formula	symmetry	case	method	ionization potential [eV]	measured
Al4PAs2Sb	R3m	(11-20) surface, 6.1 Å film	DFT-r2SCAN	5.34	-
α-PbO2-type SnO2	Pbcn	(001) surface, 7.9 Å film	DFT-PBEsol	7.28	SnO2 (rutile, P42/mnm): ionisation energy 8.5 eV
orthorhombic In₂AlAsSb₂(010)	Imm2, No. 44	slab thickness = 19.8 Å	DFT-r2SCAN	4.78	-
skippenite (Bi₂Se₂Te)	R3̄m, No. 166	2D sheet, 1L nanosheet	PBE+D3(BJ)	5.90	-